Calculated properties

1. nitratine (NaNO₃), point defect Li_Na, 1 in 8: PBE calculated widest gap near the Fermi level 3.073 eV, calculated gap between filled and empty levels 3.073 eV
2. (010)-oriented SnHfO₄ surface (space group Cmmm, #65), 13.8 Å film: PBEsol electron affinity 5.72 eV
3. As2S3, sheet: PBE mean distance to the nearest neighbour 2.288 Å, height between the outermost atoms 2.599 Å, lattice constant b 11.36 Å, mean distance from S to its 2 nearest neighbours 2.297 Å
4. In2AlGaP4 (space group Cm), (010) surface, 8.1 Å film: PBE0@PBE calculated smallest direct gap 3.071 eV
5. SnZrSe₄ (space group P2/m, #10), atomically thin sheet, 3 layers: r2SCAN work function 6.10 eV
6. (001)-oriented B1 ZnO surface, 8.5 Å film: PBE ionization energy 5.24 eV; vs expt.: ZnO (P63mc): ionisation energy = 7.47 eV (valence band maximum relative to vacuum)
7. (100)-oriented In₄K surface (space group I4/mmm, #139), 4.9 Å film: r2SCAN+D3(BJ) (remark: doubtful) density of states within about 0.2 eV of the Fermi level 0.393 states/eV per atom
8. WSeTe (space group P6₃mc, #186), atomically thin sheet, 3 layers: LDA (remark: doubtful) ionization energy 5.31 eV
9. Sb₂SeTe₂ (space group R3m, #160), atomically thin sheet, 2 layers: vdW-DF-cx calculated smallest direct gap 0.381 eV; vs expt.: bulk Sb2SeTe2 (alloy, R-3m): band gap = 0.42 eV (98 K, FTIR)
10. C2As2Te (space group P-3m1), sheet, 1 layer: PBE+D3(BJ) formation energy 0.89 eV/atom
11. (112̄0)-oriented ordered Sc₀.₇₅Al₀.₂₅N surface (space group R3̄m, #166), 6.3 Å film: PBE mean distance to the nearest neighbour 2.007 Å, distance between the film's outermost nuclei 4.643 Å, shortest distance between two atoms 1.887 Å
12. alpha-quartz GeO2 (space group P3221), In substituting for Ge, 16.7% In: PBE net spin moment of the cell 1 μB, largest spin moment on one atom 0.140 μB
13. GaSc2N3 (space group P-3m1): PBE lattice constant a 3.156 Å, lattice constant c 7.575 Å, density 5.124 g/cm³, mean distance to the nearest neighbour 2.206 Å, shortest distance between two atoms 2.181 Å
14. Sr5CdO6 (space group Pmmm): SevenNet-l3i5 (machine-learned potential) shear modulus (Hill average) 48.90 GPa, Young's modulus (Hill average) 123.4 GPa, Poisson's ratio (Hill average) 0.262, longitudinal speed of sound in a polycrystal 5.359 km/s, transverse speed of sound in a polycrystal 3.043 km/s, elastic Debye temperature 392.2 K
15. ordered ZnS₀.₅Te₀.₅ (space group R3m, #160): LDA calculated band gap 0.39 eV; vs expt.: ZnS0.5Te0.5 (alloy): band gap = 2.36 eV
16. orthorhombic PdS₂ (space group Pbca, #61), atomically thin sheet, 2 layers: rVV10 electron affinity 4.57 eV